Computed values

| compound | space group | case | functional | V/N [Å3/atom] | experiment |
|---|---|---|---|---|---|
| barium strontium zirconium oxide (Ba4SrZr5O15) | Cmmm, No. 65 | - | rigid-ion Morse (force field) | 14.7 | - |
| rutile SnO2 | P42/mnm, No. 136 | -1.5% axial strain in the [001] direction | DFT-PBE | 12.5 | unstrained SnO2 (P42/mnm): volume = 11.92 Å³/atom (diffraction) |
| 3R graphite (C) | - | -1% (0001) biaxial strain | GFN1-xTB (tight binding) | 8.4 | unstrained C (R-3m): volume = 8.74 Å³/atom (diffraction) |
| rubidium indium tin oxide (RbInSn2O6) | I-42m, No. 121 | under 4 GPa pressure | PET-OMAD-S+D3(BJ) (machine-learned potential) | 12.3 | - |
| Mo1 Se1 Te1 | P63mc, No. 186 | - | rVV10 | 23.8 | - |
| Nb2CAl MAX phase | P63/mmc, No. 194 | - | DFT-r2SCAN | 14.5 | - |
| magnesium cadmium zinc oxide (Mg2CdZnO4) | P3m1, No. 156 | -1% (11-20) biaxial strain | WC | 12.9 | - |
| indium gold oxide (InAuO) | P4/mmm, No. 123 | - | AM05 | 17.2 | - |
| Ti-W compound TiW | Cmmm, No. 65 | -2% (001) biaxial strain | DFT-PBE | 15.8 | - |
| beryllium titanium scandium silicide (Be2TiScSi2) | P-3m1, No. 164 | under 4 GPa pressure | DFT-PBEsol | 12.8 | - |
| zinc blende GaP | F-43m, No. 216 | under 4 GPa pressure | DFT-PBEsol | 19.2 | GaP (F-43m) at ambient pressure: volume = 20.24 Å³/atom (diffraction) |
| Ba3ZrSn2O9 | P4/mmm | - | rigid-ion Morse (force field) | 14.3 | - |
| F2 Ge1 O4 V2 | Pnma, No. 62 | +2% (100) biaxial strain | DFT-r2SCAN | 11.6 | unstrained F2 Ge1 O4 V2 (Pnma): volume = 11.33 Å³/atom (diffraction) |
| CuCr4AlTe8 | F-43m | - | MACE-MPA-0 (machine-learned potential) | 26.5 | - |
| scandium aluminum nitride (ScAlN2) | P3m1, No. 156 | - | DFT-PBE | 12.5 | - |
| CsTlCl3 | Pm-3m | - | DFT-PBEsol | 32.9 | - |
| La-Ni-Pb compound LaNi3Pb2 | P6/mmm, No. 191 | under 4.5 GPa pressure | DFT-PBE | 19.4 | - |
| WCoNi2Si8 | P2/m | - | DFT-PBE | 14.1 | - |
| MoN | P63/mmc | - | DFT-PBE | 10.1 | MoN (P63mc): volume = 10.01 Å³/atom (diffraction) |
| As1 P7 V2 | Cc, No. 9 | - | DFT-PBE | 16.4 | - |
| Cd1 H2 O4 Ti1 | Pm, No. 6 | - | MACE-MPA-0 (machine-learned potential) | 10.0 | - |
| NbVN2 | P-6m2 | - | MACE-MPA-0 (machine-learned potential) | 9.9 | - |
| Cu2GeSTe2 | P3m1 | - | PET-MAD-S 1.6 (machine-learned potential) | 19.9 | - |
| lithium indium oxide (LiInO2) | I41/amd, No. 141 | +3% (001) biaxial strain | MACE-MPA-0+D3(BJ) (machine-learned potential) | 11.2 | - |
| tantalum molybdenum nitride (Ta3Mo3N4) | P4mm, No. 99 | - | SevenNet-l3i5 (machine-learned potential) | 11.8 | - |
| titanium molybdenum silicide (TiMoSi2) | Pmm2, No. 25 | - | SCAN | 14.4 | - |
| Fe-Pt-Ni compound Fe6PtNi | P4/mmm, No. 123 | +1.5% axial strain in the [110] direction | DFT-PBEsol | 11.8 | - |
| ThCr2Si2-type BaCo2As2 | - | - | RPBE | 20.8 | - |
| magnesium cadmium zinc selenide (MgCdZnSe3) | P3m1, No. 156 | - | PET-OMAD-S+D3(BJ) (machine-learned potential) | 24.7 | - |
| Ir-Sn compound Ir5Sn7 | I4mm, No. 107 | +1.5% axial strain in the [001] direction | DFT-PBE | 20.7 | - |
| Ge1 O8 Si2 Sn1 | C2, No. 5 | -2% axial strain in the [100] direction | SevenNet-l3i5 (machine-learned potential) | 16.0 | - |
| hafnium zirconium carbide (HfZrC2) | R-3m, No. 166 | - | PET-MAD-S 1.6 (machine-learned potential) | 12.8 | - |